Calculated properties

Task: estimate the PET-OMat-S+D3(BJ) (machine-learned potential) result for C7H9N (space group Fdd2) (at 1.5 GPa).
Answer: atomic volume 8.1 Å^3/atom
Experimentally, C7H9N (Fdd2) at ambient pressure has a volume of 9.48 Å³/atom (120 K, diffraction).

Q: What does DFT (LDA) give for FeNi2Se4 (space group C2/m, monoclinic) (spins up-up-down)?
A: The net magnetic moment μ is 0.00 Bohr magnetons per atom.

Q: What does DFT-PBEsol give for Pb2ZrSnO6 (space group Pm, monoclinic) (+1.5% biaxial strain in the (001) plane, other dimensions held)?
A: The strain energy is 5.364 meV/atom and the average of the two in-plane principal stresses (tension taken as positive) is 4.315 GPa.

Task: estimate the DFT-r2SCAN result for ordered ZrIrSi0.75Ge0.25 (space group Pm, monoclinic) (-1.5% uniaxial strain along [100]).
Answer: maximum distance from Ge to its first-shell neighbors 2.831 angstrom and average Poisson strain 0.423 %

Task: estimate the DFT-HSE06 result for ordered NaTaSe1.5S0.5 (space group P3m1, trigonal) (+2% biaxial strain in the (0001) plane, other dimensions held).
Answer: computed E_g^dir 1.277 eV, hole effective mass (harmonic mean over directions) 0.601 m0, strain energy 9.210 meV/atom and average of the two in-plane principal stresses (tension taken as positive) 3.838 GPa

Task: estimate the evGW0@r2SCAN result for ZnHg3S4 (space group R3m).
Answer: computed E_g^dir 0.678 eV

Task: estimate the DFT-PBEsol result for Ni2Co3In3 (space group P-62m, hexagonal).
Answer: net magnetic moment μ 0.49 Bohr magnetons per atom

Q: What does r2SCAN+D3(BJ) give for ordered Cd0.375Hg0.625O (space group P1, triclinic) (at 2 GPa)?
A: The computed E_g^dir is 0.869 eV.

Q: What does DFT-PBEsol give for 2H-BaNiO3 (space group P6_3/mmc, hexagonal) (+2% biaxial strain in the (0001) plane)?
A: The average of the two in-plane principal stresses (tension taken as positive) is 4.019 GPa.

Q: What does WC give for Pr2O2Se (space group P-3m1) (on the lattice of Pr2O2S)?
A: The mean density of states in a window of roughly ±0.2 eV centred on E_F is 2.428 states/eV per atom, the spin polarization P close to the Fermi level is 100 % and the largest atomic spin magnetic moment is 1.895 μ_B.

Q: What does DFT-PBEsol give for Au2Ag6Bi (space group Immm, orthorhombic) (remark: doubtful)?
A: The mean density of states in a window of roughly ±0.2 eV centred on E_F is 0.251 states/eV per atom.

Q: What does rev-vdW-DF2 give for C5N4 (space group R3c, rhombohedral) (+3% biaxial strain in the (11-20) plane, other dimensions held)?
A: The median ħω of optical transitions is 7.927 eV, the strain energy is 1.169 meV/atom and the average of the two in-plane principal stresses (tension taken as positive) is 0.643 GPa.

Task: estimate the AM05 result for CdPd2Ag (space group Fm-3m).
Answer: atomic volume 16.1 Å^3/atom

Task: estimate the DFT-r2SCAN result for HfZr3Ti3Ga (space group P3m1).
Answer: formation energy from the elements -0.06 eV/atom

Task: estimate the DFT-HSE06 result for NaGaTe2 (space group P-4m2) (+1% biaxial strain in the (001) plane).
Answer: strong-absorption onset (α = 10 μm⁻¹) 2.984 eV, power reflection coefficient at 589 nm 20.55 %, refractive index n (λ = 589 nm) 2.641, Im(ñ) at 589 nm 0.198, refractive index n (λ = 193 nm) 2.100 and Im(ñ) at 193 nm 1.930

Q: What does DFT-PBEsol give for ordered K0.75Na0.25Cl2F (space group I4/mmm, tetragonal) (remark: doubtful)?
A: The hole effective mass (harmonic mean over directions) is 1.975 m0.